First-principles data

Task: estimate the LAK result for B1 C1 Li1 (#187).
Answer: density of states N(E) averaged over approximately EF ± 0.4 eV 0.037 states/eV per atom

Q: What does LDA give for neutral nitrogen in an interstitial position in Al2 Ir1 Mo12 Ni1 (#25) (32-atom supercell)?
A: The density of states N(E) averaged over approximately EF ± 0.4 eV is 0.742 states/eV per atom.

Q: What does r2SCAN give for Ta3Co2Cu (P4/mmm)?
A: The density of states N(E) averaged over approximately EF ± 0.4 eV is 0.948 states/eV per atom.

Task: estimate the r2SCAN result for GaFeN2 (P-4m2) (remark: doubtful: a missing or small moment may come from starting with too little spin, or none).
Answer: density of states N(E) averaged over approximately EF ± 0.4 eV 0.490 states/eV per atom

Task: estimate the PBEsol result for a sheet of UNI (remark: doubtful).
Answer: density of states N(E) averaged over approximately EF ± 0.4 eV 1.464 states/eV per atom and spin polarization near the Fermi level 94.24 %

Q: What does AM05 give for Sr3Pt7Zn2 (C2/m)?
A: The density of states N(E) averaged over approximately EF ± 0.4 eV is 0.454 states/eV per atom.

Q: What does PBEsol give for a neutral native platinum interstitial in Bi2 Pt1 (#164) (27-atom supercell)?
A: The density of states N(E) averaged over approximately EF ± 0.4 eV is 0.539 states/eV per atom.

Q: What does r2SCAN give for Rh3Al2Pt22 (P1) (close pair)?
A: The density of states N(E) averaged over approximately EF ± 0.4 eV is 1.142 states/eV per atom.

Task: estimate the r2SCAN+SOC result for hafnium on the zirconium site in Pt3 Rh1 Si4 Zr2 (#115) (on 1 of 8 sublattice sites).
Answer: density of states N(E) averaged over approximately EF ± 0.4 eV 0.232 states/eV per atom

Task: estimate the LDA result for a neutral nickel-on-platinum antisite in Al4 Ni3 Pt1 (#139) (32-atom supercell).
Answer: density of states N(E) averaged over approximately EF ± 0.4 eV 0.420 states/eV per atom

Q: What does HSE12s give for B1 Co2 (#140) (remark: doubtful: the cell isn't fully relaxed)?
A: The density of states N(E) averaged over approximately EF ± 0.4 eV is 0.215 states/eV per atom, the spin polarization near the Fermi level is -15.75 % and the largest on-site spin moment is 2.011 μB.
Experimentally, B1 Co2 (I4/mcm) has an ordered moment of 0.764 μB (for Co, saturation magnetization).

Q: What does r2SCAN give for W substituting for Ti (site 2 of 3) in HfTi3N4 (C2/m) (1 in 18)?
A: The density of states N(E) averaged over approximately EF ± 0.4 eV is 0.388 states/eV per atom.